Calculated properties

* InO7ScSiTi (space group P1, triclinic), at the lattice parameters of ScInGeSiO7: PBEsol hole eff. mass (directional harmonic avg.) 1.732 m_0
* PdSi4Ti3 (space group Pm, monoclinic): r2SCAN cell volume per atom 14.8 Å³ per atom
* CuGaSe2 (space group I41/amd, tetragonal): r2SCAN (remark: doubtful: it includes the strain energy of another functional's geometry) formation energy per atom -0.31 eV/atom [measured: CuGaSe2 (I-42d): formation enthalpy -316.6 kJ/mol]
* Ag9AuBiIn (space group P3m1, trigonal): PBE cell volume per atom 19.3 Å³ per atom
* O4SiZn2-II, +2.4% axial strain in the [001] direction: PBEsol mean ε_trans -1.003 %
* ordered Mg0.8Zn0.2O (space group I4/mmm, tetragonal): rigid-ion Morse (force field) (remark: without LO-TO splitting) highest Γ-point phonon frequency 683 cm^-1
* PdSn4 (space group Ccce), -1.5% uniaxial strain along [001]: r2SCAN density of electronic states g(E) within roughly 0.2 eV on either side of the Fermi level 0.345 states/eV per atom, E_strained − E_unstrained 1.381 meV atom⁻¹, σ_uniaxial (tensile > 0) -0.954 GPa
* HfMoPt8 (space group P-1), +1.2% uniaxial strain along [001]: PBEsol first-shell Mo bond distance (max.) 2.803 Å, mean ε_trans -0.387 %
* Si2GeSn (space group R3m), -1.2% biaxial strain in the (0001) plane: MACE-MPA-0 (machine-learned potential) E_strained − E_unstrained 2.874 meV atom⁻¹, avg. in-plane stress (+ = tension) -1.583 GPa
* AlBN2 (space group P3m1, trigonal): r2SCAN cell volume per atom 8.2 Å³ per atom
* MoSeTe (space group P-6m2, hexagonal), ε_biax = +1.2% in the (0001) plane: rev-vdW-DF2 calculated direct gap Eg,dir 0.483 eV
* AlSe, 2D sheet, uniaxial strain of +1.5% parallel to the shortest primitive vector: CHGNet 0.3.0+D3(BJ) (machine-learned potential) E_strained − E_unstrained 0.870 meV atom⁻¹, uniaxial stress (tension positive) 0.441 N/m
* BrCsI2Sn perovskite (space group P4/mmm, tetragonal), under uniaxial strain of +1.5% in the [100] direction, other dimensions fixed: PET-MAD-S 1.6 (machine-learned potential) (remark: without LO-TO splitting) highest Γ-point phonon frequency 52 cm^-1
* AlInO3 (space group R3c, rhombohedral), under uniaxial strain of -4.5% in the [11-20] direction, other dimensions fixed: MACE-MPA-0 (machine-learned potential) (remark: without LO-TO splitting) highest Γ-point phonon frequency 709 cm^-1
* CoFeNi2 (space group F-43m, cubic): revPBE density of electronic states g(E) within roughly 0.2 eV on either side of the Fermi level 1.107 states/eV per atom, mean Fermi velocity ⟨vF⟩ 2.252 10⁵ m/s, degree of spin polarisation around EF -70.58 %, largest local magnetic moment (spin contribution) 2.736 Bohr magnetons
* fcc Cu: LDA cell volume per atom 10.9 Å³ per atom [measured: volume 11.81 Å³/atom (diffraction)]
* Hf2Se8SnZr (space group P2/m, monoclinic), at the lattice parameters of Hf2ZrSnS8: PBE+D3(BJ) average nearest-neighbor distance 2.642 Å, average of the 3 shortest interatomic distances from the Se site 2.649 Å
* Ru4HfTiSi4 (space group P4/mmm): PET-OMat-S (machine-learned potential) formation energy per atom -0.61 eV/atom
* Ba2ZrTiSe6 (space group P-3m1): PBEsol density of electronic states g(E) within roughly 0.2 eV on either side of the Fermi level 0.309 states/eV per atom
* GaSb (space group I-4m2, tetragonal): PBE calculated density 6.586 g/cm3, average nearest-neighbor distance 2.883 Å, lattice parameter a 5.548 Å, lattice parameter c 3.138 Å, minimum distance from Ga to any other atom 2.883 Å [measured: GaSb (zincblende, F-43m): density 5.614 g/cm³]
* WMoCo6 (space group P-6m2), at 2.5 GPa: PBEsol relative volume change -0.820 %
* YAlO3 (space group Imma): HSE06@PBE calculated energy gap 6.30 eV
* CHf4N3 (space group Pm-3m, cubic): PBEsol VRH Poisson's ratio 0.230, longitudinal wave speed cL in a polycrystal 6.218 km/s, isotropic aggregate VS 3.681 km/s, elastic Debye temperature θD 537.2 K
* Pb2SSe (space group P4/nmm): GW (G₀W₀@PBE) calculated direct gap Eg,dir 0.566 eV [measured: PbS0.5Se0.5 (alloy, Fm-3m): band gap 0.33 eV (300 K)]
* ordered HfSi0.75Ge0.25 (space group P2/m, monoclinic): PBEsol average of the 12 shortest interatomic distances from the Hf site 2.927 Å
* CaO6SnTi2 (space group Amm2, orthorhombic): PBE static εr 21.1
* tetragonal O3SrTi: PBE calculated energy gap 1.88 eV [measured: band gap 3.26 eV (perovskite, single crystal, 3 K, optical absorption)]
* MgO6Zn5 (space group Cm, monoclinic), ε_biax = +0.8% in the (001) plane: PBE cell volume per atom 12.5 Å³ per atom
* ZnCdW2O8 (space group P2), +1.6% uniaxial strain along [100]: PBE (remark: doubtful) hole eff. mass (directional harmonic avg.) 2.382 m_0
* Hf2ZrTiN4 (space group Cm), +3% biaxial strain in the (010) plane: PBE density of electronic states g(E) within roughly 0.2 eV on either side of the Fermi level 0.359 states/eV per atom, E_strained − E_unstrained 30.22 meV atom⁻¹, avg. in-plane stress (+ = tension) 13.73 GPa
* In6Se7 (space group P21/m, monoclinic), ε_biax = +1.6% in the (001) plane: PBEsol E_strained − E_unstrained 2.863 meV atom⁻¹, avg. in-plane stress (+ = tension) 1.122 GPa
* ordered Cd0.5Zn0.5O (space group P3m1, trigonal), ε_biax = -1.2% in the (0001) plane: PBEsol (remark: without LO-TO splitting) highest Γ-point phonon frequency 548 cm^-1